DFT results

trigonal Mo2SSe3 [No. 164], ordered, space group P-3m1, 5% unlike pairs / PBE0 / computed band-gap energy: 1.60 eV
rhombohedral CrCl3 [R-3], -1.5% uniaxial strain along [11-20] / r2SCAN+rVV10 / computed band-gap energy: 2.41 eV [experimental value: unstrained CrCl3 (R-3): optical gap 1.76 eV (single crystal, low-temperature absorbance)]
K2SbNbO6 [Pmm2] / HSE06@PBE / computed band-gap energy: 2.35 eV
tetragonal Pb2HfTiO6 [No. 99] / PBE / computed band-gap energy: 2.45 eV